Calculations on Sc$_{3}$Bi$_{2}$AgSe$_{8}$ (R3m) with DFT-r2SCAN (remark: doubtful) yield a mean electron mass of 1.04 electron masses. With DFT-PBEsol, we obtain for Rb$_{2}$BeO$_{2}$ (Ibam) a calculated band gap of 2.3 eV. With DFT-PBEsol, we obtain for Ba$_{2}$PdGa (R3m) an elastic constant C13 of 6.87 GPa, an elastic constant C33 of 16.28 GPa, an elastic constant C44 of 3.53 GPa, a Poisson's ratio (Hill average) of 0.367, a longitudinal speed of sound in a polycrystal of 2.158 km/s and a transverse speed of sound in a polycrystal of 0.989 km/s. Calculations on Ga$_{2}$TaNbO$_{8}$ (Cm) with DFT (LDA) (remark: doubtful: it includes the strain energy of another functional's geometry) yield an energy of formation of -2.8 eV per atom. With optB88-vdW, we obtain for Ti$_{4}$WRu (P4/mmm) a density of states within about 0.2 eV of the Fermi level of 1.485 states/eV per atom. Calculations on TaRu$_{5}$Si$_{4}$ (P4/mmm) (under biaxial strain of +1.5% in the (110) plane) with DFT (LDA) yield a volume of 13 Å³ per atom. With PET-OMAD-S+D3(BJ) (machine-learned potential), we obtain for KLiBeTe$_{2}$ (P3m1) an elastic constant C44 of 21.25 GPa, a Poisson's ratio (Hill average) of 0.266, a longitudinal speed of sound in a polycrystal of 3.725 km/s, a transverse speed of sound in a polycrystal of 2.104 km/s and an elastic Debye temperature of 239.3 K. Calculations on MgNi$_{3}$Ag$_{2}$ (P$\bar{3}$m1) with DFT-r2SCAN yield an energy of formation of 0.2 eV per atom. Calculations on Ti$_{4}$CuC$_{2}$Sb (P$\bar{6}$m2) with PET-OMat-S (machine-learned potential) yield a lowest optical phonon at the zone centre (negative if imaginary) of 71.71 cm⁻¹. Experiment gives In0.8Ga0.2As (alloy, F-43m) a highest zone-centre phonon of 250 cm⁻¹ (far-infrared reflectivity). Calculations on In4GaAs5 (Imm2) with DFT-r2SCAN (remark: without LO-TO splitting) yield a top optical phonon of 245 cm⁻¹. Calculations on HfMo3C4 (Cmmm) (on the lattice of HfTa3C4) with DFT-PBEsol yield a density of states within about 0.2 eV of the Fermi level of 0.572 states/eV per atom. With DFT-r2SCAN, we obtain for La$_{4}$Pt$_{4}$MgCd (C2/m) a volume of 24 Å³ per atom. Calculations on half-Heusler TiPtGe (F-43m) (+1% uniaxial strain along [001]) with DFT-HSE06 yield a volume of 17 Å³ per atom. Calculations on CaAgLaGa (F$\bar{4}$3m) with PBEsol+D3 yield a volume of 25 Å³ per atom. With DFT-PBEsol, we obtain for Ga5AlN6 (P3m1) a calculated smallest direct gap of 1.943 eV. With DFT-HSE06, we obtain for ZnGa$_{2}$SnN$_{4}$ (I$\bar{4}$) a calculated band gap of 1.9 eV. Calculations on NiCuC$_{4}$N$_{4}$ (Cmcm) with DFT (LDA) (remark: doubtful: the run may have ended in a false, metastable or unconverged electronic or spin state) yield a largest spin moment on one atom of 0.000 μB. Measurements on ZnSiN2 (Pna21) find a refractive index of 2.18 (film, at 676.4 nm, in the basal plane, TM guided mode, assumed to be n_y). Calculations on ZnSiN$_{2}$ (R3m) with DFT-PBEsol (remark: doubtful) yield a mean electronic relative permittivity of 6.144, a mean lattice thermal conductivity at 300 K of 54.95 W/(m K), a lattice thermal conductivity across the c axis at 300 K of 61.51 W/(m K), a lattice thermal conductivity along the c axis at 300 K of 41.82 W/(m K), a mean lattice thermal conductivity at 300 K with a single isotope of each element of 63.12 W/(m K) and a long-wavelength refractive index (mean over directions) of 2.479. With PET-MAD-S 1.6 (machine-learned potential), we obtain for BaAu$_{3}$Si (I4mm) a lowest optical phonon at the zone centre (negative if imaginary) of 24.22 cm⁻¹. Calculations on SnGe3Si6 (I-4m2) with DFT-HSE06 yield a calculated band gap of 0.8 eV. Calculations on Rb2In2PbSn (P4mm) (+5.4% shear strain between [001] and [110]) with MACE-MPA-0 (machine-learned potential) (remark: without LO-TO splitting) yield a top optical phonon of 109 cm⁻¹. With DFT-PBEsol, we obtain for Al2 Na2 S1 Se2 Te1 (No. 5) an elastic Debye temperature of 181.8 K. With LAK, we obtain for K$_{2}$InScS$_{4}$ (P$\bar{3}$m1) an energy of formation of -1.6 eV per atom. With DFT-HSE06, we obtain for La2CuAg (R3m) a density of states within about 0.2 eV of the Fermi level of 1.133 states/eV per atom and a mean Fermi velocity of 2.202 10⁵ m/s.